Calculated properties

HSE06 gives Ga4NAs2Sb in I-42m a computed smallest direct gap of 0.985 eV.

r2SCAN predicts that ZnIrF6 in R-3 has a net spin moment of 0.12 μ_B/atom.

LDA gives AuAsO4 in C2/c a computed bandgap of 1.81 eV.

HSE06@PBE predicts that Al3P2As in I-4m2 (-0.5% (110) biaxial strain) has a computed bandgap of 2.13 eV.

HSE06 gives Al2PSb in C2/m a D(E) averaged from about 0.2 eV below to about 0.2 eV above EF of 0.300 states/eV per atom and a ⟨vF⟩ of 9.960 10⁵ m/s.

LDA (VWN) predicts that CaZnSn in P63/mmc has a computed bandgap of 0.00 eV.

r2SCAN predicts that Cd2Zn4SOTe4 in C2 (remark: without LO-TO splitting) has a highest-frequency Γ mode without LO–TO splitting of 368 1/cm.

PBEsol predicts that InGa2As3 in Pmm2 (remark: without LO-TO splitting) has a highest-frequency Γ mode without LO–TO splitting of 258 1/cm.

r2SCAN+SOC predicts that cotunnite HfO2 (-2.4% (001) biaxial strain) has a strain energy of 17.36 meV per atom and a mean in-plane stress σ∥ (positive = tensile) of -12.19 GPa.

HSE06 predicts that VSi5C6 in P3m1 has a volume per atom of 10.5 A^3/atom.

PBEsol gives Pb3GeSn2 in P3m1 an E_form of 0.22 eV/atom.

evGW0@r2SCAN gives HgBe3S2Se2 in Pmm2 (+0.8% (001) biaxial strain) a computed bandgap of 2.80 eV.

MACE-MPA-0+D3(BJ) (machine-learned potential) gives β-BeO (ε_[100] = +3%, uniaxial) a volume per atom of 7.2 A^3/atom. As measured, unstrained BeO (P42/mnm) has a volume of 6.97 Å³/atom (diffraction).

r2SCAN predicts that BaCaN4 in C2 has a cell parameter a of 6.657 Å, a b lattice parameter of 4.171 Å, a c of 6.921 Å, a mass density of 4.159 g cm⁻³, an avg. NN distance rNN of 1.640 Å and a Ba–neighbour distance averaged over the 10 closest atoms of 2.875 Å.

PBEsol gives Ti6CuTe2 in P-62m (remark: doubtful: the average over energy may be far from the value at the Fermi level itself, and can even change the other way) a D(E) averaged from about 0.2 eV below to about 0.2 eV above EF of 0.706 states/eV per atom.

r2SCAN predicts that Sr2AuO2Br in R-3m has a volume per atom of 23.2 A^3/atom.

PBEsol gives TiGe in P4/mmm a D(E) averaged from about 0.2 eV below to about 0.2 eV above EF of 0.577 states/eV per atom, a direction-averaged Drude plasma frequency of 5.497 eV, an ωp (basal plane) of 5.878 eV, a bare c-axis plasma frequency ωp,c of 4.642 eV, a ρ0λ averaged over transport directions of 9.959 10⁻¹⁶ Ω m² and an ab-plane ρ × λ of 8.884 10⁻¹⁶ Ω m².

PBE0 predicts that Sr4Zn3HgAs4 in P1 has a volume per atom of 26.3 A^3/atom.

HSE06 predicts that K2PdS2 in Cmc21 has a computed smallest direct gap of 2.744 eV and a directionally averaged hole effective mass (harmonic mean) of 1.443 m₀.

r2SCAN predicts that LaBi2As in C2/m has a volume per atom of 28.5 A^3/atom.

HSE06 predicts that TeO3 in R-3c (-0.8% biaxial strain in the (10-10) plane) has a computed bandgap of 3.05 eV. Experimentally, unstrained TeO3 (VF3-type rhombohedral (phase I, beta-TeO3), R-3c) has a band gap of 3.25 eV (powder).

LAK predicts that Ta2CrIr in P4/mmm (-1.2% biaxial strain in the (001) plane) has a D(E) averaged from about 0.2 eV below to about 0.2 eV above EF of 0.661 states/eV per atom, a ⟨vF⟩ of 3.835 10⁵ m/s, a strain energy of 5.444 meV per atom and a mean in-plane stress σ∥ (positive = tensile) of -3.415 GPa.

PBEsol on HSE06 bands with spin–orbit coupling predicts that AlB2N3 in P3m1 has an electron mobility averaged over all directions at 300 K of 349.2 cm²/Vs, an in-plane (basal) electron mobility at 300 K of 293.9 cm²/Vs, an electron mobility (∥ c, 300 K) of 459.8 cm²/Vs, a μn (∥ stress, 300 K) of 293.9 cm²/Vs, a mean electron mobility transverse to the applied stress at 300 K of 376.9 cm²/Vs and a hole mobility μh at 300 K (averaged over directions) of 40.72 cm²/Vs.

r2SCAN predicts that Y2H2SOSe2 in Pm has an electron effective mass of 1.32 m₀.

r2SCAN gives GaAl2As2P in I-4m2 a directionally averaged hole effective mass (harmonic mean) of 0.266 m₀.

r2SCAN+rVV10 predicts that TaGeSb in P4/nmm has an E_form of -0.23 eV/atom.

PBEsol gives ZnCrF6 in R-3 a mass density of 3.951 g cm⁻³, an avg. NN distance rNN of 1.850 Å, a c of 13.29 Å and an average Zn-site bond length (6 nearest neighbors) of 2.016 Å.

MVS predicts that SrPb3S4 in Pm-3m has an electron effective mass of 0.16 m₀.

PBEsol gives A15 Nb3Ge in Pm-3n (-1.5% uniaxial strain along [001]) a D(E) averaged from about 0.2 eV below to about 0.2 eV above EF of 1.329 states/eV per atom, a strain energy of 1.393 meV per atom and a uniaxial stress σ (positive in tension) of -3.397 GPa.

PBEsol+DMFT predicts that Cr2InB in P63/mmc has a largest lasting magnetic moment of any d shell in the paramagnetic regime of 0.664 μB, a maximum equal-time d-shell moment of 2.113 μB and a quasiparticle mass enhancement of 1.622.

HSE06 gives příbramite (CuSbSe2) a computed smallest direct gap of 1.241 eV.

PBEsol gives Nb7Pt in I4/mmm (remark: without LO-TO splitting) a highest-frequency Γ mode without LO–TO splitting of 240 1/cm.